First-principles data

1. Ca3Si3O8(OH)2 in P-1: r²SCAN magnetization M 0.00 Bohr magnetons per atom
2. scheelite-type SrMoO4 in I41/a: r²SCAN lattice thermal conductivity along the a axis at room temperature from the Boltzmann transport equation with r2SCAN 3.88 W m⁻¹ K⁻¹, component of the lattice thermal conductivity tensor along b at room temperature (DFT-r2SCAN, BTE) 3.88 W m⁻¹ K⁻¹, r2SCAN BTE lattice thermal conductivity along c at room temperature 3.32 W m⁻¹ K⁻¹, thermal-conductivity-weighted median phonon mean free path at room temperature from r2SCAN BTE calculations 16.6 nm, lattice contribution to the thermal conductivity at room temperature (directional average, single isotope per element, r2SCAN + BTE) 3.74 W m⁻¹ K⁻¹, four-phonon contribution to the total scattering rate of heat-carrying phonons at room temperature (BTE, r2SCAN) 7.7 %; vs measured: thermal conductivity = 4.2 W/(m K) (in the basal plane, 300 K), thermal conductivity = 4.2 W/(m K) (tetragonal, single crystal, along c, 300 K)
3. thortveitite-type In$_{2}$Si$_{2}$O$_{7}$: Boltzmann equation in r²SCAN coherence fraction κ$_{C}$/(κ$_{P}$ + κ$_{C}$) at room temperature from r2SCAN BTE calculations 2.75 %, κ$_{L}$,max/κ$_{L}$,min at room temperature (r2SCAN, BTE) 1.35, minimum over directions of the lattice thermal conductivity κ$_{l}$ at room temperature from r2SCAN Boltzmann transport 8.09 W m⁻¹ K⁻¹, average phonon linewidth-to-frequency ratio at room temperature from the Boltzmann transport equation with r2SCAN 1.64 %, r2SCAN BTE lattice thermal conductivity at room temperature, averaged over x, y and z 9.30 W m⁻¹ K⁻¹, r²SCAN κ$_{l}$,avg at room temperature and grain size d = 20 nm 3.41 W m⁻¹ K⁻¹
4. rhombohedral BiSbTeSe$_{2}$ in R3m, rhombohedral: HSE06+D3 ΔH$_{f}$ -0.31 eV/atom
5. Hf2Te in C2/m: r²SCAN rigidity modulus 42 GPa, E-modulus 109 GPa
6. orthorhombic MnAl$_{2}$O$_{4}$ in Imma, orthorhombic: r²SCAN rigidity modulus 104 GPa, E-modulus 267 GPa; vs measured: MnAl2O4 (Fd-3m): shear modulus = 88.7 GPa (single crystal, Brillouin scattering)
7. trigonal LaMnSbO$_{6}$ in P$\bar{3}$1c, trigonal: r²SCAN rigidity modulus 61 GPa, E-modulus 162 GPa
8. CaFe2O4 in Pnma, (111) surface: r²SCAN (remark: perhaps lowered by a distortion) surface energy γ 1.12 J m-2
9. YCuSeS in P3m1: HSE maximum directional lattice thermal conductivity κ$_{lat}$ at room temperature (BTE with HSE06 force constants) 3.14 W m⁻¹ K⁻¹
10. orthorhombic Cs$_{2}$SnAs$_{2}$ in Ibam, orthorhombic: HSE computed smallest direct gap 2.01 eV
11. scheelite ZrGeO$_{4}$: r²SCAN total (electronic + ionic) dielectric constant 17.1
12. altaite (PbTe): rev-vdW-DF2 magnetization M 0.00 Bohr magnetons per atom
13. post-titanite CaGe$_{2}$O$_{5}$: r²SCANh ΔH$_{f}$ -2.29 eV/atom
14. rhombohedral Sr$_{3}$ScCrO$_{6}$ in R$\bar{3}$c, rhombohedral: r²SCAN+U maximum local magnetic moment 2.39 Bohr magnetons, J$_{s}$ 0.00 T, energy advantage of parallel spin alignment over the best alternative arrangement -7 meV per magnetic atom
15. orthorhombic TiAs$_{2}$ in Pnnm, orthorhombic: r²SCAN ΔH$_{f}$ -0.69 eV/atom
16. AgMgGaTe3 in Cm, (010) surface: r²SCAN+rVV10 valence band maximum below the vacuum level 5.40 eV
17. Hf7ZrO16 in I-4m2, (001) surface: r²SCAN+rVV10 surface energy γ 1.70 J m-2
18. β-GaS in P6$_{3}$/mmc, hexagonal: r²SCAN, of the electrons alone, at long wavelengths birefringence 0.318, refr. index 2.434; vs measured: refractive index = 2.715 (at 633 nm)
19. tetragonal AgCd$_{2}$InSe$_{4}$ in I$\bar{4}$2m, tetragonal: r²SCAN+rVV10 incompressibility 54 GPa
20. trigonal PtSe$_{2}$ in P$\bar{3}$m1, trigonal: r²SCAN+rVV10 thermal-conductivity-weighted median phonon mean free path at room temperature from r2SCAN BTE calculations 91.0 nm, four-phonon contribution to the total scattering rate of heat-carrying phonons at room temperature (BTE, r2SCAN) 4.9 %
21. anti-Th3P4-type La$_{4}$Bi$_{3}$: HSE average linear thermal expansion coefficient at room temperature (HSE06, full QHA) 11.2 ppm/°C, HSE06 share of the thermal expansion from γ > 0 modes offset by γ < 0 modes at room temperature 0.00 %
22. tetragonal Sc$_{5}$Si$_{4}$ in P4$_{1}$2$_{1}$2, tetragonal: r²SCAN atomic volume 18.9 Å^3/atom
23. Sc3Ge2S in Immm: r²SCAN rigidity modulus 34 GPa, E-modulus 91 GPa
24. cubic Ho$_{4}$Ir$_{7}$Ge$_{6}$ in Im$\bar{3}$m, cubic: r²SCAN plasma energy ħω_p (r2SCAN) 2.56 eV, electrical resistivity of a square nanowire 8 nm wide at room temperature (r2SCAN) 68.1 μΩ-cm, ρ$_{ph}$(77 K) from Ziman's formula with r2SCAN 6.53 μΩ-cm, r2SCAN Drude scattering time τ at room temperature 17.9 fs, r2SCAN relative temperature coefficient of the electron-phonon resistivity, d(ln ρ)/dT, at room temperature 0.361 % per K, maximum-to-minimum directional resistivity ratio from the r²SCAN functional 1.00
25. triclinic Tm$_{13}$In$_{2}$ in P$\bar{1}$, triclinic: r²SCAN+rVV10 crystal density 9.41 g/cm^3, DOS at E$_{F}$ 0.89 per eV per atom
26. monoclinic Pt$_{5}$B$_{2}$ in C2/c, monoclinic, wavelength: 633, thickness: 10: GGA-PBEsol average C$_{abs}$/V of a small sphere in water (λ = 400–700 nm) 17.3 μm² per μm³, average C$_{abs}$/V of a small sphere in water (λ = 700–1350 nm) 5.7 μm² per μm³, mean imaginary relative permittivity ε″ due to interband transitions in the 800–2500 nm range 32.9
27. rhombohedral As$_{3}$Se$_{2}$ in R$\bar{3}$m, rhombohedral: anisotropic Eliashberg theory in PBEsol superconducting critical temperature T$_{c}$ (anisotropic Migdal–Eliashberg) 1.7 K
28. hexagonal Sr$_{3}$(BO$_{3}$)As in P6$_{3}$/mmc, hexagonal, temperature: 900, bands: hse06, carriers: holes, doping: 19: perturbation theory (r²SCAN) electronic relative permittivity ε$_{el}$ provided to AMSET 4.5
29. Al2WO6 in P-31m: HSE computed electronic band gap 3.89 eV
30. monoclinic GeIrS in P2$_{1}$/c, monoclinic: HSE computed smallest direct gap 1.57 eV
31. monoclinic ScZr$_{2}$N$_{3}$ in C2/m, monoclinic: r²SCAN atomic volume 11.8 Å^3/atom
32. trigonal InAl$_{2}$F$_{9}$ (11$\bar{2}$0) in P$\bar{3}$c1, trigonal: r²SCAN surface energy γ 0.97 J m-2